First-principles data

formula & symmetry & case & measured & theory & result \\
\hline
HfO8PoSi2 & C2/m & - & - & HSE06 & calculated Eg^dir 4.23 eV \\
H3InO3 & Cc & - & H3InO3 (cubic, Im-3): band gap 4.99 eV (powder, UV-vis diffuse reflectance) & HSE06 & calculated Eg^dir 4.68 eV \\
KTe2Y & R-3m & - & - & HSE06 & calculated Eg^dir 3.03 eV \\
KBiO2 & C2/c & - & - & r²SCAN+rVV10 & calculated Eg^dir 2.02 eV \\
Li4AsCl & I41/amd & - & - & HSE06 & calculated Eg^dir 2.96 eV \\
BaI2·H2O & Pnma & - & - & r²SCAN & calculated Eg^dir 4.21 eV \\
Na4SiO4 & Cmcm & - & - & HSE06 & calculated Eg^dir 4.84 eV \\
InGeSbO6 & P312 & - & - & r²SCAN+rVV10 & calculated Eg^dir 2.61 eV \\
FNZr & P4/nmm & - & - & HSE06+D3 & calculated Eg^dir 0.13 eV; ρ 5.16 g/cc; E_compound − E_competing phases 348 meV atom⁻¹ \\
HgFe12O13Cl12 & Pm & - & - & r²SCAN+U & calculated Eg^dir 2.21 eV \\
Ag2BaS2 & P-3m1 & - & - & HSE06 & calculated Eg^dir 2.00 eV \\
half-Heusler NiSbY & - & - & - & HSE06 & calculated Eg^dir 1.50 eV \\
GeSTl & P-3m1 & - & - & HSE06 & calculated Eg^dir 0.66 eV \\
F4Li2Pd & P21/c & - & - & HSE06 & calculated Eg^dir 2.68 eV \\
BeS2Zn & Pmc21 & without spin polarization & - & r²SCAN+rVV10 & calculated Eg^dir 3.70 eV \\
PaSe4Tl3 & I-43m & - & - & HSE06 & calculated Eg^dir 1.33 eV \\
Cl14Ge2MgPb & P-31c & - & - & vdW-DF-cx & calculated Eg^dir 1.75 eV \\
Bi2AcO4I & P4/mmm & - & - & r²SCAN+D4 & calculated Eg^dir 1.92 eV \\
Cs9I3Sb2 & P-3m1 & - & - & HSE06 & calculated Eg^dir 0.33 eV \\
BaInGeH & P-3m1 & - & - & HSE06 & calculated Eg^dir 0.68 eV \\
HfSnO4 & Pmmm & - & - & HSE06 & calculated Eg^dir 3.87 eV \\
tetragonal NbO5P & - & - & - & HSE06 & calculated Eg^dir 5.20 eV \\
AlGaS3 & Cc & - & - & HSE06 & calculated Eg^dir 3.43 eV \\
Ba5Cd4O15Zn6 & Immm & - & - & HSE06 & calculated Eg^dir 2.69 eV \\
Y2GaTaO7 & Imma & - & - & r²SCAN+rVV10 & calculated Eg^dir 3.52 eV \\
CO5Y2 & Cmcm & - & - & HSE06 & calculated Eg^dir 6.03 eV \\
AsLiMg & F-43m & - & - & HSE06 & calculated Eg^dir 2.55 eV \\
Ba2O6ThZr & Fm-3m & - & - & HSE06 & calculated Eg^dir 5.35 eV \\
RbKBi2O6 & R3 & - & - & r²SCAN & calculated Eg^dir 1.89 eV \\
LiO4RbY2 & R-3m & - & - & r²SCAN & calculated Eg^dir 4.68 eV \\
BiF4Na & I41/amd & - & - & r²SCAN & calculated Eg^dir 5.34 eV \\
AsCaRb & P4/nmm & - & - & HSE06 & calculated Eg^dir 2.32 eV \\